Computed values

formula, symmetry, case, theory, remark, result, experimental value
Ru2CoCuAl2, P4/mmm, -, LDA, -, calculated bandgap 0.00 eV, -
CoCuAl2, Cmme, -, HSE, -, density of states within about 0.4 eV of the Fermi energy 0.104 states/eV per atom, -
rhombohedral Li4SrAs2 (11-20) surface, No. 166, 10.9 Å thin film, HISS, -, IP 4.37 eV, -
PbCdI4, C2/m, "Bi substituting for Cd, 1 in 6", HSE06+D3(BJ), "doubtful: a missing or small moment may come from starting with too little spin, or none", substitution energy E_sub 2.12 eV, -
TiO2-II, -, -, SOGGA, -, calculated widest gap in the density of states around E_F 2.638 eV; calculated energy separation between the highest filled and lowest empty states 2.638 eV, "TiO2 (Pbcn): band gap = 3.18 eV (powder, nanostructure, valence-loss EELS and UV-VIS diffuse reflectance)"
tetragonal MgTi (101) surface, No. 129, 13.7 Å thin film, HSE, doubtful: it includes the strain energy of another functional's geometry, surface formation energy 1.43 J/m2, -
cubic Al, No. 213, -, r2SCAN+D3(BJ)-ATM, doubtful, density of states within about 0.4 eV of the Fermi energy 0.360 states/eV per atom, -
BaCdOSe, P63mc, "neutral O vacancy, 32-atom cell, from the pure elements", r²SCAN, -, defect formation enthalpy ΔH_f 3.97 eV, -
hexagonal HfPdNiAl (11-20) surface, No. 187, 8.3 Å thin film, PET-OMat-S (machine-learned potential), -, surface formation energy 1.79 J/m2, -
trigonal Mg2CoBr6, No. 162, -, HSEsol, -, calculated bandgap 3.53 eV, -
monoclinic Bi3InSe6 (010) surface, No. 11, 6.2 Å thin film, GGA-PBEsol, -, electron affinity (EA) 4.40 eV, -
orthorhombic Fe2Pd7 (001) surface, No. 69, 11.6 Å thin film, optPBE-vdW, -, net magnetization 0.98 μ_B/atom, -
cubic Ti6PdSn, No. 200, "W-on-Ti substitution (W_Ti), substituted fraction x = 1/24", r²SCAN, -, substitution energy E_sub 0.43 eV, -
cubic perovskite CsCaH3, -, -, r2SCAN-L, -, directionally averaged hole effective mass (harmonic mean) 0.961 m₀, -
tetragonal CaLa2Zn, No. 99, -, r²SCAN, -, E_f -0.12 eV/atom, -
Td-WTe2, -, -, rVV10, -, volume per atom 27.1 Å³/atom, -